Calculated properties

Within HSE06 hybrid DFT, Hg1 Se1 [Pa-3] is found to have a theoretical band-gap energy of 0.00 eV. Experimentally, Hg1 Se1 (F-43m) has a band gap of 0.0 eV (zero-gap material).
Within r2SCAN meta-GGA, Al1 Br6 Y1 [C2/c] is found to have a theoretical band-gap energy of 3.70 eV.
Within HSE06 hybrid DFT, PbSiC2 [I-42d] is found to have a theoretical band-gap energy of 2.21 eV.
C1 S35 W18 [P3m1] was studied in G0W0 with spin-orbit coupling, where its theoretical band-gap energy equals 0.86 eV.
perovskite LaYO3 was studied in HSE06 hybrid DFT, where its theoretical band-gap energy equals 6.34 eV.
Ca1 Cl1 In1 S2 [P3m1] was studied in HSE06 hybrid DFT, where its theoretical band-gap energy equals 2.30 eV.
Ti3AlC2 [P63/mmc] was studied in HSE06 hybrid DFT, where its theoretical band-gap energy equals 0.00 eV. When it is measured, the band gap is 0 eV (MAX phase, a metal, no gap).
Within DD-RSH-CAM with spin-orbit coupling, Al2 In1 O6 Sc1 [P2_1/m] is found to have a theoretical band-gap energy of 6.73 eV.
BiO(HCO3) [P2_1/c] was studied in HSE06 hybrid DFT, where its theoretical band-gap energy equals 4.49 eV.
Gd8 O27 Si8 [P1] was studied in HSE06 hybrid DFT, where its theoretical band-gap energy equals 5.50 eV.
Hf1 N2 Sb1 Ti2 [P6_3/mmc] was studied in r2SCAN meta-GGA, where its theoretical band-gap energy equals 0.00 eV.
H1 Lu2 O4 Se1 Y1 [R-3m] was studied in G0W0 with spin-orbit coupling, where its theoretical band-gap energy equals 3.59 eV.
Within HSE06 hybrid DFT, O12 Sb2 Ti3 W1 [R-3c] is found to have a theoretical band-gap energy of 4.00 eV.
Within r2SCAN+rVV10, Cl8 In2 Mn3 [R-3m] is found to have a theoretical band-gap energy of 2.84 eV.
Within HSE06 hybrid DFT, La5 Li1 N10 O1 Si4 [P1] is found to have a theoretical band-gap energy of 3.41 eV.
BaLuCdPSe2 [Cmcm] was studied in r2SCAN+rVV10, where its theoretical band-gap energy equals 1.07 eV.
Li3 Se4 V1 [I-42m] was studied in HSE06 hybrid DFT, where its theoretical band-gap energy equals 2.11 eV.
Cs6 O1 Sn1 [R3m] was studied in r2SCAN+rVV10, where its theoretical band-gap energy equals 0.00 eV.
alpha-SnS [Pnma] was studied in HSE06 hybrid DFT, where its theoretical band-gap energy equals 1.18 eV. As measured, SnS (Pnma) has a band gap of 1.1 eV (orthorhombic, approximate).
Within HSE06 hybrid DFT, monoclinic Ga2S3 is found to have a theoretical band-gap energy of 3.06 eV. Experimentally, it has a band gap of 3.05 eV (monoclinic, single crystal, 300 K, thermoreflectance).
Within evGW0, LaVO4 [P21/c] is found to have a theoretical band-gap energy of 6.24 eV. In the lab, it shows a band gap of 3.5 eV (monoclinic monazite, powder).
Within HSE06 hybrid DFT, Ca2LaYGa2O8 [Pmc21] is found to have a theoretical band-gap energy of 5.16 eV.
Within HSE06 hybrid DFT, Bi11CmO12(SO3)6 [P1] is found to have a theoretical band-gap energy of 3.43 eV.
Within HSE06 hybrid DFT, M-YTaO4 [C2/c] is found to have a theoretical band-gap energy of 5.71 eV. In experiments on it, the optical gap is 5.0 eV (single crystal, absorption edge from Tauc plots of polarized transmittance).